First-principles data

* one W dopant at a first-layer Ti lattice site of the Ti(0001) slab: RPBE on rescaled rev-vdW-DF2 geometries (remark: the same calculation in rev-vdW-DF2 missed its lab check on pure metals; magnetic, but relaxed without spin; reference state: magnetic, but relaxed without spin) segregation energy (from the like site 4.5 Å deep, negative if this site is favored) -0.08 eV
* reaction Ni(iPr-dad)2(g) + 2 SiH4(g) → NiSi2(s) + 8/3 CH3C(CH2)NH2(g) + 4/3 CH2CNH(g) + 8/3 C2H4(g) + 10/3 H2(g), iPr-dad: 1,4-diisopropyl-1,4-diazabutadiene: ωB97M-V with measured sublimation enthalpies and rev-vdW-DF2's formation energy of the solid (remark: this method missed its lab check) reaction enthalpy at 298 K 2.49 eV
* reaction Ir(hfac)* + O* → Ir(CF3C(O)CC(CF3)O)* + OH* on Ir(211), hfac: hexafluoroacetylacetonate: r²SCAN+rVV10//rev-vdW-DF2 (remark: this method puts whole depositions too far uphill) reaction energy (each species adsorbed separately) 0.17 eV
* polar Pca2₁ Hf$_{0.5}$Zr$_{0.5}$O$_2$ containing Y on 6.25% of cation sites together with compensating O-site vacancies on 1.56% of O sites, (001) thin film, in-plane biaxial strain +2%, one Hf$_{15}$Zr$_{15}$Y$_2$O$_{63}$ quasirandom supercell, homogeneous ferroelectric switching along the Pbcm path in which O²⁻ penetrates the cation planes: HSE06 on r²SCAN+rVV10 geometries calculated band gap (at the transition state) 4.69 eV
* β-Si$_3$N$_4$(0001) surface terminated with 6.0 NH$_2$ and 6.0 NH per nm², band of the antisymmetric deformation of CH3 bonded to O (mixed with the antisymmetric deformation of CH3 bonded to C; 2 modes per cell) at the reacting site after the step N-H* + Hf(MeCp)2Me(OMe) → N-Hf(MeCp)2(OMe)* + CH4, A$_{cell}$ = 1.5 nm²: r²SCAN+rVV10 (remark: the product may have lower forms) share of the named motion in the band 47 %
* Gd-substituted wurtzite Al$_{0.83}$Sc$_{0.17}$N (8.33% cation-site substitution), fully relaxed, one Al$_{36}$Sc$_8$Gd$_4$N$_{48}$ SQS, uniform switching through the layered hexagonal (P6_3/mmc) structure: r²SCAN+rVV10 spontaneous polarization (half the charge switched along c) 115.6 μC/cm², mean travel of the anions relative to the cations 1.111 Å, effective charge of an anion over its travel -2.99 e
* Pbca HfO$_2$ with 6.25% Sn cation-site substitution and 3.12% uncompensated O-site vacancies, fully relaxed, single Hf$_{30}$Sn$_2$O$_{62}$ SQS: r²SCAN+rVV10 (remark: not checked against measurements) energy relative to the polar Pca21 phase -15.0 meV per formula unit
* gas-phase reaction SiMe3Et → SiMe3 + Et: a collision-limit estimate on CCSD(T)//PBE0-D3(BJ) (remark: not checked against measurements) log10 of an upper bound on the high-pressure rate constant in s⁻¹ (200 °C) -20.9, log10 of an upper bound on the high-pressure rate constant in s⁻¹ (300 °C) -13.8, log10 of an upper bound on the high-pressure rate constant in s⁻¹ (400 °C) -8.9
* reaction cyclo[CH(SiCl)CHCHCHCH]* → cyclo[CH(Si)CHCHCHCH]* + Cl* on Si-terminated C49-TiSi2(021) (axes a < c < b): harmonic transition-state theory on optB88-vdW//rev-vdW-DF2 (remark: the same calculation in rev-vdW-DF2 missed its lab check on barriers) log10 of the forward rate constant in s⁻¹ (200 °C) 5.5, log10 of the forward rate constant in s⁻¹ (300 °C) 6.7, log10 of the forward rate constant in s⁻¹ (400 °C) 7.6, log10 of the backward rate constant in s⁻¹ (300 °C, per site at unit coverages) 2.5
* gas-phase reaction Si(CH3)3(NHSi(CH3)3) + Si(OH)3(Si(OH)3) → Si(CH3)3(Si(OH)3) + Si(CH3)3(NHSi(OH)3), second reactant: a molecular model of an oxygen vacancy, which is an Si-Si bond; surface modeled: silica: ωB97M-V//ωB97X-D3(BJ) (remark: not checked against measurements) reaction enthalpy at 298 K -16.8 kJ/mol, Gibbs energy of reaction at 100 °C and 1 bar -24.4 kJ/mol, Gibbs energy of reaction at 200 °C and 1 bar -26.1 kJ/mol, Gibbs energy of reaction at 300 °C and 1 bar -27.8 kJ/mol, Gibbs energy of reaction at 400 °C and 1 bar -29.4 kJ/mol
* amorphous SiO$_2$ slab terminated with OH at an areal density of 4.1 nm⁻², etch step (*O)Si(OH)3 + H2O(g) → *OH + Si(OH)4(g) (H2O breaking the last Si-O back bond, with a neighbouring group of the surface as the proton's relay; once the site has reacted with 2 H2O), reaction site: Si, initial bonds to O: 1.61, 1.61, 1.63 and 1.65 Å, bond broken: 1.63 Å, cell area: 1.45 nm²: transition-state theory on RPBE//r²SCAN+rVV10 (remark: r2SCAN+rVV10 missed its lab check on barriers; one patch of a glass that a learned potential made; one site of one small amorphous model; the products lie above the transition state; the surface is metastable, as it has a lower form) log10 of the rate of crossing the barrier in s⁻¹ (from the gas at 1 Torr, per free site, 25 °C) -25.0, log10 of the rate of crossing the barrier in s⁻¹ (from the gas at 1 Torr, per free site, 250 °C) -14.1, log10 of the rate of crossing the barrier in s⁻¹ (from the gas at 1 Torr, per free site, 600 °C) -8.3
* unsupported 6-cation-layer Hf$_{0.5}$Zr$_{0.5}$O$_2$ (100) slab cleaved from the monoclinic P21/c phase, alternating Hf and Zr planes, 1 HCl adsorbed per 27 Å² cell on each surface: HSE06 on r²SCAN+rVV10 geometries (remark: not checked against measurements; sensitive to the arrangement of H) magnitude of the difference between its faces' vacuum levels 0.05 eV, change in ionisation energy from the bare film (from the bulk band edge, mean of both faces) 0.91 eV
* antipolar orthorhombic (Pbca) HfO2 with Ti on 9.38% of the cation sites, stress-free, one quasi-random Hf29Ti3O64 cell: DFT-LDA (remark: not checked against measurements) shortest edge of the pseudocubic cell 4.919 Å, middle edge of the pseudocubic cell 4.979 Å, longest edge of the pseudocubic cell 5.153 Å
* a-Al$_2$O$_3$ slab with 7.2 surface OH per nm², reaction C5H15N2OSi* + H* → C5H16N2OSi at a full inhibitor layer of tris(dimethylamino)(methyl)silane (bound by SiMe(NMe2)3 + H* → SiC5H15N2* + C2H7N; 1.8 per nm²), slab cell with a surface area of 1.11 nm²: r²SCAN+rVV10 (remark: one patch of a glass that a learned potential made; the slab has a lower form) H-O distance at the transition state (a bond that the reaction forms) 1.16 Å, O-H distance at the transition state (a bond that the reaction breaks) 1.28 Å, O-Al distance at the transition state (a bond that the reaction breaks) 1.94 Å, lower bound on the transition state's imaginary frequency 734 cm-1, zero-point correction to the activation barrier -0.13 eV
* low-density a-InGaZnO$_4$ (ρ = 5.24 g/cm³), O atom (bonded to 2 In, 1 Ga and 1 Zn at 2.08 to 2.33 Å), no defects, quench #1: HSE06 on r²SCAN geometries (remark: such values missed their lab check; a learned potential made the glass) quadrupole coupling C_Q of ¹⁷O -3.33 MHz
* NH$_3$(a) + F(a) → NH$_2$(a) + HF(a) on NbSi$_2$(10$\bar{1}$2) (Si-terminated): optB88-vdW//rev-vdW-DF2 (remark: the same calculation in rev-vdW-DF2 missed its lab check) activation barrier from the separately adsorbed reactants 1.24 eV
* a 5-layer stack of InSe in AbbA CaaC AbbA CaaC AbbA stacking, sites lettered from the bottom, anions in capitals: r²SCAN+rVV10 lattice constant (fixed at the lone layer's) 4.005 Å
* reaction of SiCl$_4$ with HF in water to give HCl and SiFCl$_3$, un-ionized molecules at 1 M in pure water, without explicit solvation: PBE0-D3(BJ)/SMD//B3LYP-D4 (remark: checked against only a few measurements; the continuum hydrates HF too weakly) Gibbs energy of reaction at 25 °C -33.9 kJ/mol
* Ga1 N1, vacancy–Si defect pair (VN–SiGa), total magnetization (μB): 1 for q = +1, 0 for q = 0: DD-r²SCAN (remark: the pair isn't bound at some charges) mass-weighted displacement ΔQ between the charge states (+1/0) 4.64 amu^½ Å, largest displacement of an atom between the charge states (+1/0) 0.31 Å
* V_O near the a-HfO$_2$/a-InGa$_3$Zn$_2$O$_8$ interface, 1.7 Å from interface 2 in a-InGa$_3$Zn$_2$O$_8$, coordinated by 2 Ga, 1 In and 1 Zn: TASK (remark: one site in one model; a nearby site is lower; a lower state of another sort isn't counted; includes a wider rearrangement of the stack; not converged with the cell's size; a lower structure may be missing; the same calculation in HSE06 missed its lab check) effective correlation energy U (charge +1) -1.87 eV
* CdCl2-type NiCl$_2$: rev-vdW-DF2 (remark: open d shells are described poorly without a U; on a k-mesh that can miss the band edges) calculated band gap 1.12 eV; vs expt.: band gap = 4.7 eV (single crystal, 100 K, photoconductivity)
* reactant complex of the gas-phase ligand exchange Ni(acac)2 + AlCl3 → Ni(acac)Cl + Al(acac)Cl2, triplet; acac: acetylacetonate: ωB97X-D3(BJ) Ni-O distance (bond that the reaction breaks) 1.99 Å, Ni-O Mayer bond order (bond that the reaction breaks) 0.65, Al-Cl distance (bond that the reaction breaks) 2.15 Å, Al-Cl Mayer bond order (bond that the reaction breaks) 1.01, Ni-Cl distance (bond that the reaction forms) 2.67 Å, Ni-Cl Mayer bond order (bond that the reaction forms) 0.24
* HfSiO4 (I41/amd), interstitial H, charge 0, spin 1/2, about C2 symmetry, nucleus: Hf with 8 O at 2.11 to 2.26 Å, 4.14 Å from the atom with the most spin, mean of 2 alike: r²SCAN on HSE06 geometries (remark: this charge is never the stable one; the isotropic part lacks core polarization) isotropic ¹⁷⁷Hf hyperfine coupling a 13.0 MHz, axial ¹⁷⁷Hf hyperfine coupling b (A∥ = a + 2b) 1.00 MHz
* amorphous In-Zn-O with In:Zn = 1:2, In atom (neighbours O at 2.10, 2.13, 2.17, 2.17, 2.48 and 2.50 Å; nearest metal Zn at 3.10 Å; 4.75 Å from the defect) at an O vacancy (charge +1; the missing O was bonded to 2 In and 1 Zn; nearest metals Zn at 1.7 Å, In at 2.1 Å, In at 2.1 Å, Zn at 2.9 Å and Zn at 3.2 Å): HSE06 on r²SCAN geometries (remark: not checked against measurements; a learned potential made the glass; this method's Ga and In couplings were 30 to 70% too small in two measured radicals; the isotropic part lacks core polarization; this form is never the stable one in HSE06) isotropic ¹¹⁵In hyperfine coupling 86.6 MHz, principal ¹¹⁵In hyperfine value (smallest in size) 84.1 MHz, principal ¹¹⁵In hyperfine value (middle in size) 84.6 MHz, principal ¹¹⁵In hyperfine value (largest in size) 91.1 MHz
* gas-phase dissociation IrCp(CO)(PF3) → IrCp(CO) + PF3: PBE0-D3(BJ)//ωB97X-D3(BJ) (remark: not checked against measurements; a ground state's spin is unsure) bond dissociation energy at 0 K 3.04 eV
* Si(100)-(2×1):H with one H on each dimer atom, etch step (*O)2(*SiH)SiF + HF(g) → (*O)2SiF2 + *SiH2 (HF breaking the Si-Si dimer bond; O inserted in two of its back bonds), A = 1.18 nm² per surface cell: r²SCAN+rVV10 Si-F distance at the transition state (a bond that the reaction forms) 1.98 Å, Si-H distance at the transition state (a bond that the reaction forms) 1.82 Å, F-H distance at the transition state (a bond that the reaction breaks) 1.17 Å, Si-Si distance at the transition state (a bond that the reaction breaks) 2.76 Å, lower bound on the transition state's imaginary frequency 940 cm-1
* rock-salt TiC, substitutional Ga impurity at the Ti site (GaTi): GGA-PBEsol (remark: not checked against measurements) isotropic principal value of the elastic dipole (positive if it expands the crystal) 2.5 eV
* an O vacancy in amorphous In-Zn oxide (In:Zn = 5:1), 174-atom sample no. 7: DD-PBE0 + transition-state theory with r²SCAN prefactors (remark: a learned potential made the glass; not checked against measurements; the highest saddle's energy is only estimated; corrected for the glass's own relaxation) activation energy of the defect's diffusivity (charge +2, 100 to 400 °C) 0.94 eV, log10 of the diffusivity's Arrhenius prefactor in cm²/s (charge +2, 100 to 400 °C) -1.2
* 4H-SiC (P6$_3$mc), Si self-interstitial (Si$_{i}$), 4H polytype, charge -2, C1 symmetry, local vibrational mode: the highest of 4 found about its light atoms, mostly of atoms other than the defect's Si: HSE06 at r²SCAN's lattice (remark: further local modes may be missing; may lie within the host's longitudinal optical band) harmonic wavenumber 983 cm-1
* Rh (Fm$\bar{3}$m), vacancy-assisted Hf migration, substitutional on the Rh site, paired with V_Rh: optB86b-vdW on r²SCAN geometries (remark: the same calculation in r2SCAN missed its lab check on differences between solutes) activation energy of diffusion with equilibrium vacancies 3.73 eV, activation energy of diffusion at a fixed vacancy concentration 1.69 eV
* the reaction SiI3* → SiI2* + I* on Si-terminated tetragonal MoSi2(112): harmonic transition-state theory on r²SCAN+rVV10//rev-vdW-DF2 (remark: the same calculation in rev-vdW-DF2 missed its lab check on barriers) log10 of the forward rate constant in s⁻¹ (200 °C) 8.3, log10 of the forward rate constant in s⁻¹ (300 °C) 9.2, log10 of the forward rate constant in s⁻¹ (400 °C) 9.8
* a free-standing (111) film of 6 cation layers cut from monoclinic (P21/c) ZrO2, bare: r²SCAN+rVV10 (remark: not checked against measurements) effective coordination number in cation layer 1 (counted from the surface, mean of both faces) 5.5, effective coordination number in cation layer 2 (counted from the surface, mean of both faces) 6.7, effective coordination number in cation layer 3 (counted from the surface, mean of both faces) 6.7